CuAgAl2O4 (I-4) by r²SCAN → volume per atom 11.8 Å^3/atom
TaMo3CN (Cm) by HSEsol+SOC → calculated VBM–CBM gap 0.00 eV
Cs2CaS2 (Ibam) by PBEsol (remark: without LO-TO splitting) → highest-frequency Γ mode without LO–TO splitting 309 cm-1
ZnAgSb (P4/nmm) by PBEsol → B0 75 GPa
MoP2 (Cmc21) by HSE12s → calculated VBM–CBM gap 0.00 eV [experimental value: band gap = 0 eV (orthorhombic Cmc21, metallic, no gap)]
TaNi2Al (Fm-3m) by AM05 (remark: without LO-TO splitting) → highest-frequency Γ mode without LO–TO splitting 308 cm-1
MgCdZnO3 (P3m1) by r²SCAN → isotropic average of the lattice thermal conductivity tensor at 300 K 17.05 W m-1 K-1, phonon thermal conductivity κph in the plane normal to c at 300 K 21.35 W m-1 K-1, c-axis lattice thermal conductivity at 300 K 8.457 W m-1 K-1, average κL at 300 K (isotopically pure) 18.16 W m-1 K-1
HfWSe2Te2 (P3m1) by LDA → calculated VBM–CBM gap 0.00 eV
Ge4SiC3 (P3m1) by OFR2 → heat of formation 0.37 eV atom⁻¹
BaErB2O6 (R-3) by r²SCAN → net spin moment 0.40 μB/atom
TaWRu4Ir2 (C2/m) by LDA → near-Fermi-level density of states (DOS, window half-width ≈ 0.2 eV) 0.811 states/eV per atom
MgZrIrIn (F-43m), ε_biax = +1.5% in the (001) plane by LAK → calculated smallest valence-to-conduction band gap at the same k-point 1.522 eV